Task: estimate the PET-OMAD-S (machine-learned potential) result for cubic H<sub>6</sub>K<sub>2</sub>Si (Fm-3m, cubic).
Answer: G<sub>VRH</sub> 11.35 GPa, polycrystalline Young's modulus (Hill) 28.40 GPa, single-crystal elastic constant C11 32.86 GPa, single-crystal elastic constant C12 12.04 GPa, single-crystal elastic constant C44 12.03 GPa and polycrystalline Poisson's ratio ν (Hill average) 0.251

Q: What does PET-MAD-S 1.6 (machine-learned potential) give for rhombohedral BeHg<sub>2</sub>S<sub>5</sub>Zn<sub>2</sub> (R3m, rhombohedral)?
A: The G<sub>VRH</sub> is 24.62 GPa, the polycrystalline Young's modulus (Hill) is 65.88 GPa, the single-crystal elastic constant C11 is 92.60 GPa, the single-crystal elastic constant C12 is 50.75 GPa, the single-crystal elastic constant C13 is 46.68 GPa and the single-crystal elastic constant C33 is 145.7 GPa.

Task: estimate the DFT (PBEsol) result for orthorhombic AuBr<sub>3</sub>Cs<sub>4</sub> (Cmmm, orthorhombic).
Answer: G<sub>VRH</sub> 5.41 GPa, polycrystalline Young's modulus (Hill) 14.09 GPa, polycrystalline Poisson's ratio ν (Hill average) 0.301, v<sub>L</sub> (polycrystal) 2.093 km s⁻¹, shear sound speed (polycrystalline) 1.116 km s⁻¹ and Debye temperature from elastic constants 103.4 K

Task: estimate the PET-MAD-S 1.6 (machine-learned potential) result for rhombohedral In<sub>2</sub>PSb (R3m, rhombohedral).
Answer: G<sub>VRH</sub> 23.82 GPa, polycrystalline Young's modulus (Hill) 61.97 GPa, single-crystal elastic constant C11 86.38 GPa, single-crystal elastic constant C12 34.94 GPa, single-crystal elastic constant C13 31.25 GPa and single-crystal elastic constant C33 98.81 GPa

Q: What does Stillinger-Weber (force field) give for monoclinic Hg<sub>5</sub>S<sub>4</sub>Se (Cm, monoclinic)?
A: The G<sub>VRH</sub> is 22.99 GPa, the polycrystalline Young's modulus (Hill) is 61.67 GPa, the polycrystalline Poisson's ratio ν (Hill average) is 0.341, the v<sub>L</sub> (polycrystal) is 3.493 km s⁻¹, the shear sound speed (polycrystalline) is 1.714 km s⁻¹ and the Debye temperature from elastic constants is 194.2 K.

Q: What does MACE-MPA-0+D3(BJ) (machine-learned potential) give for triclinic Br<sub>4</sub>ClIIn<sub>2</sub> (P1, triclinic)?
A: The G<sub>VRH</sub> is 6.33 GPa, the polycrystalline Young's modulus (Hill) is 15.77 GPa, the ω<sub>max</sub>(Γ) of the simulation cell is 238.4 cm⁻¹, the formation energy referenced to the Cm phases of InClBr<sub>2</sub> and InIBr<sub>2</sub> is 1.413 meV per atom and the polycrystalline Poisson's ratio ν (Hill average) is 0.246.

Task: estimate the DFT (PBEsol) result for hexagonal Bi<sub>2</sub>CuLiSr<sub>2</sub> (P-6m2, hexagonal).
Answer: G<sub>VRH</sub> 28.43 GPa, polycrystalline Young's modulus (Hill) 68.56 GPa, single-crystal elastic constant C11 91.19 GPa, single-crystal elastic constant C12 24.40 GPa, single-crystal elastic constant C13 21.02 GPa and single-crystal elastic constant C33 49.83 GPa

Q: What does MACE-MPA-0 (machine-learned potential) give for monoclinic AgAlO<sub>5</sub>S (C2/c, monoclinic)?
A: The G<sub>VRH</sub> is 19.62 GPa, the polycrystalline Young's modulus (Hill) is 54.15 GPa, the polycrystalline Poisson's ratio ν (Hill average) is 0.380, the v<sub>L</sub> (polycrystal) is 4.849 km s⁻¹, the shear sound speed (polycrystalline) is 2.134 km s⁻¹ and the Debye temperature from elastic constants is 314.2 K.

Task: estimate the MACE-MPA-0+D3(BJ) (machine-learned potential) result for Sr2AsPS6 (R3).
Answer: G<sub>VRH</sub> 5.65 GPa, polycrystalline Young's modulus (Hill) 15.92 GPa, single-crystal elastic constant C11 64.66 GPa, single-crystal elastic constant C12 43.41 GPa, single-crystal elastic constant C13 15.08 GPa and single-crystal elastic constant C33 27.24 GPa

Q: What does PET-OMat-S (machine-learned potential) give for Ir2Ag5 (C2/m)?
A: The G<sub>VRH</sub> is 26.79 GPa, the polycrystalline Young's modulus (Hill) is 73.90 GPa, the polycrystalline Poisson's ratio ν (Hill average) is 0.379, the v<sub>L</sub> (polycrystal) is 3.275 km s⁻¹, the shear sound speed (polycrystalline) is 1.444 km s⁻¹ and the Debye temperature from elastic constants is 188.5 K.

Q: What does PET-OMat-S (machine-learned potential) give for triclinic Ag<sub>3</sub>CuSe<sub>6</sub>Si<sub>2</sub> (P1, triclinic)?
A: The G<sub>VRH</sub> is 16.60 GPa, the polycrystalline Young's modulus (Hill) is 44.79 GPa, the ω<sub>max</sub>(Γ) of the simulation cell is 430.1 cm⁻¹, the formation energy referenced to the Cmc21 phases of Cu<sub>2</sub>SiSe<sub>3</sub> and Ag<sub>2</sub>SiSe<sub>3</sub> is 6.418 meV per atom, the polycrystalline Poisson's ratio ν (Hill average) is 0.349 and the v<sub>L</sub> (polycrystal) is 3.710 km s⁻¹.

Task: estimate the r2SCAN meta-GGA result for triclinic Cs<sub>2</sub>O<sub>5</sub>SSe (P1, triclinic).
Answer: G<sub>VRH</sub> 4.95 GPa, polycrystalline Young's modulus (Hill) 13.35 GPa, ω<sub>max</sub>(Γ) of the simulation cell 1108 cm⁻¹, polycrystalline Poisson's ratio ν (Hill average) 0.348, v<sub>L</sub> (polycrystal) 2.471 km s⁻¹ and shear sound speed (polycrystalline) 1.192 km s⁻¹

Task: estimate the DFT (PBEsol) result for Ba2SrSeO6 (Fm-3m).
Answer: G<sub>VRH</sub> 56.65 GPa, polycrystalline Young's modulus (Hill) 146.2 GPa, polycrystalline Poisson's ratio ν (Hill average) 0.291, v<sub>L</sub> (polycrystal) 5.591 km s⁻¹ and shear sound speed (polycrystalline) 3.037 km s⁻¹

Task: estimate the DFT (PBEsol) result for Sc3Al2N5 (I4/mmm).
Answer: G<sub>VRH</sub> 169.9 GPa, polycrystalline Young's modulus (Hill) 405.7 GPa, single-crystal elastic constant C11 461.7 GPa, single-crystal elastic constant C12 66.95 GPa and single-crystal elastic constant C13 131.4 GPa

Q: What does DFT (PBEsol) give for cubic KLiO<sub>4</sub>S (F-43m, cubic)?
A: The G<sub>VRH</sub> is 6.78 GPa, the polycrystalline Young's modulus (Hill) is 19.32 GPa, the single-crystal elastic constant C11 is 44.04 GPa, the single-crystal elastic constant C12 is 41.75 GPa and the single-crystal elastic constant C44 is 17.49 GPa.

Task: estimate the SevenNet-l3i5 (machine-learned potential) result for orthorhombic Pd<sub>3</sub>Rb<sub>2</sub>Se<sub>4</sub> (Fmmm, orthorhombic).
Answer: G<sub>VRH</sub> 3.58 GPa, polycrystalline Young's modulus (Hill) 9.97 GPa, polycrystalline Poisson's ratio ν (Hill average) 0.392, v<sub>L</sub> (polycrystal) 1.983 km s⁻¹, shear sound speed (polycrystalline) 0.836 km s⁻¹ and Debye temperature from elastic constants 91.55 K
Measurements on Pd3Rb2Se4 (orthorhombic Fddd, layered kagome) find a Debye temperature of 143 K (calorimetric, thermal-relaxation calorimetry).

Task: estimate the PET-OMat-S (machine-learned potential) result for tetragonal CrCuGa<sub>2</sub>Rh<sub>4</sub> (P4/mmm, tetragonal).
Answer: G<sub>VRH</sub> 69.75 GPa, polycrystalline Young's modulus (Hill) 186.8 GPa, single-crystal elastic constant C11 314.4 GPa, single-crystal elastic constant C12 96.51 GPa, single-crystal elastic constant C13 168.7 GPa and single-crystal elastic constant C33 240.2 GPa

Q: What does PET-OMat-S (machine-learned potential) give for monoclinic AsGa<sub>3</sub>S<sub>3</sub>Sb<sub>2</sub>Zn<sub>3</sub> (Cm, monoclinic)?
A: The G<sub>VRH</sub> is 31.21 GPa, the polycrystalline Young's modulus (Hill) is 78.32 GPa, the ω<sub>max</sub>(Γ) of the simulation cell is 294.1 cm⁻¹, the formation energy referenced to the R3m phases of ZnGaAsS and ZnGaSbS is 2.314 meV per atom, the polycrystalline Poisson's ratio ν (Hill average) is 0.255 and the v<sub>L</sub> (polycrystal) is 4.502 km s⁻¹.

Q: What does PET-OMAD-S (machine-learned potential) give for orthorhombic AuGaTiZn (Pmmm, orthorhombic)?
A: The G<sub>VRH</sub> is 46.67 GPa, the polycrystalline Young's modulus (Hill) is 124.3 GPa, the polycrystalline Poisson's ratio ν (Hill average) is 0.332, the v<sub>L</sub> (polycrystal) is 4.248 km s⁻¹, the shear sound speed (polycrystalline) is 2.132 km s⁻¹ and the Debye temperature from elastic constants is 286.4 K.

Task: estimate the PET-OMat-S (machine-learned potential) result for monoclinic Al<sub>3</sub>CuTi<sub>2</sub> (Pm, monoclinic).
Answer: G<sub>VRH</sub> 50.10 GPa, polycrystalline Young's modulus (Hill) 129.6 GPa, polycrystalline Poisson's ratio ν (Hill average) 0.293, v<sub>L</sub> (polycrystal) 6.341 km s⁻¹, shear sound speed (polycrystalline) 3.430 km s⁻¹ and Debye temperature from elastic constants 456.0 K

Task: estimate the MACE-MPA-0 (machine-learned potential) result for orthorhombic Ni<sub>5</sub>Ti (Cmmm, orthorhombic).
Answer: G<sub>VRH</sub> 89.18 GPa, polycrystalline Young's modulus (Hill) 230.8 GPa, polycrystalline Poisson's ratio ν (Hill average) 0.294, v<sub>L</sub> (polycrystal) 6.107 km s⁻¹, shear sound speed (polycrystalline) 3.299 km s⁻¹ and Debye temperature from elastic constants 485.3 K

Q: What does BLYP+U give for cubic AlO<sub>4</sub>V (F-43m, cubic)?
A: The G<sub>VRH</sub> is 23.70 GPa, the polycrystalline Young's modulus (Hill) is 65.50 GPa, the single-crystal elastic constant C11 is 111.9 GPa, the single-crystal elastic constant C12 is 82.52 GPa and the single-crystal elastic constant C44 is 32.68 GPa.

Task: estimate the DFT (PBEsol) result for Rh4As4SeS3 (Cm).
Answer: G<sub>VRH</sub> 82.77 GPa, polycrystalline Young's modulus (Hill) 210.8 GPa, ω<sub>max</sub>(Γ) of the simulation cell 366.1 cm⁻¹, formation energy referenced to the Pmn21 phases of RhAsS and RhAsSe 7.837 meV per atom, polycrystalline Poisson's ratio ν (Hill average) 0.273 and v<sub>L</sub> (polycrystal) 6.028 km s⁻¹

Q: What does PET-MAD-S 1.6 (machine-learned potential) give for cubic CNTi<sub>8</sub> (Fm-3m, cubic)?
A: The G<sub>VRH</sub> is 63.34 GPa, the polycrystalline Young's modulus (Hill) is 167.7 GPa, the ω<sub>max</sub>(Γ) of the simulation cell is 605.5 cm⁻¹, the formation energy referenced to the Pm-3m phases of Ti<sub>4</sub>N and Ti<sub>4</sub>C is -1.885 meV per atom, the polycrystalline Poisson's ratio ν (Hill average) is 0.324 and the v<sub>L</sub> (polycrystal) is 7.257 km s⁻¹.